DFT results

formula  space group  system  observed  functional  remark  result
Ta5B12  Immm, No. 71  no spin  -  DFT (PBE)  -  calculated E_gap 0.00 eV
MnBiAs2  Fd-3m, No. 227  -  -  DFT (r2SCAN)  -  ΔHf -0.12 eV/atom
Tl2Hf3Se4Br6  P-3, No. 147  -  -  r2SCAN+rVV10  -  ΔHf -1.42 eV/atom
HfCoCuGa  P3m1, No. 156  -  -  DFT (r2SCAN)  -  mean atomic volume 14.1 Å3/atom
TmIr3B3  P63/m  -  -  DFT (PBE)  -  modulus of rigidity 77 GPa; E 198 GPa
CsAlSiS4  I-4, No. 82  -  -  r2SCAN+rVV10  -  ρ 2.75 g/cc; decomposition energy (negative if stable) -33 meV/atom; crystal binding energy relative to isolated atoms 4.36 eV/atom
NiV3S6  C2/m, No. 12  -  -  DFT (r2SCAN)  -  calculated E_gap 0.00 eV
AlF3·3H2O  Pc, No. 7  -  AlF3(H2O)3 (phase not stated): formation enthalpy -2297 kJ/mol (298 K)  r2SCAN+rVV10  -  ΔHf -1.96 eV/atom
Pd3Cu4  R-3m  -  -  DFT (r2SCAN)  -  modulus of rigidity 33 GPa; E 93 GPa
Ba2PtHfO6  Fm-3m  -  -  HSEsol  -  magnetic moment per atom 0.00 μ_B/atom
BaCuAs  P-6m2  -  -  DFT (r2SCAN)  -  electronic DOS at the Fermi energy normalised by its emptier-side mean 0.15; average density of states on the emptier side 0.34 per eV per atom
Ag3AsS4  I-42m  -  -  hybrid DFT (HSE06)  -  calculated smallest valence-to-conduction band separation at the same k-point 1.63 eV; ρ 4.73 g/cc; decomposition energy (negative if stable) 12 meV/atom
NaLiCrO4  I212121  -  -  DFT (r2SCAN)  -  magnetic moment per atom 0.00 μ_B/atom
CaVO2  R-3m, No. 166  -  -  r2SCAN+U  -  magnetic moment per atom 0.00 μ_B/atom
LiAgCoF6  Pc, No. 7  -  -  a study of an altermagnet's splitting in HSE06 (with r2SCAN's k-mesh correction)  from a coarse k-mesh  average altermagnetic spin splitting (HSE06) 0.043 eV
BaS2O3  P2_1/m, No. 11  -  -  hybrid DFT (HSE06)  -  calculated E_gap 5.13 eV
NaAg(NO2)2  C2/m, No. 12  -  NaAg(NO2)2 (II, Fdd2): density 3.26 g/cm³ (298 K)  DFT (r2SCAN)  -  ρ 3.33 g/cc; decomposition energy (negative if stable) 154 meV/atom; crystal binding energy relative to isolated atoms 3.65 eV/atom
LaHBr2  P6_3/mmc, No. 194  -  -  DFT (PBE)  -  ρ 4.24 g/cc; decomposition energy (negative if stable) -58 meV/atom; crystal binding energy relative to isolated atoms 3.94 eV/atom
CdZnTe2  I-42d  -  -  DFT (r2SCAN)  -  calculated E_gap 1.41 eV
TlCoF4  P4/mmm, No. 123  -  -  r2SCAN+U  -  max. atomic moment 3.09 Bohr magnetons; saturation magnetization 0.00 T; energy gain of the FM state over the most stable alternative spin configuration -141 meV per magnetic atom
NiBi3  Pnma, No. 62  compare: mixture  band gap 0 eV (a metal, no gap)  RPBE  -  RPBE band gap 0.00 eV
K2CoCl6  Fm-3m, No. 225  -  -  r2SCAN+U  the magnetic order is undecided  max. atomic moment 2.65 Bohr magnetons; saturation magnetization 0.16 T; spin polarization ratio at the Fermi energy (absolute value) 96 %; energy gain of the FM state over the most stable alternative spin configuration 3 meV per magnetic atom
NaAgHgO2  I4mm, No. 107  -  -  DFT (r2SCAN)  -  magnetic moment per atom 0.00 μ_B/atom
CaPb2F6  P-3m1, No. 164  -  -  hybrid DFT (HSE06)  -  mean atomic volume 16.3 Å3/atom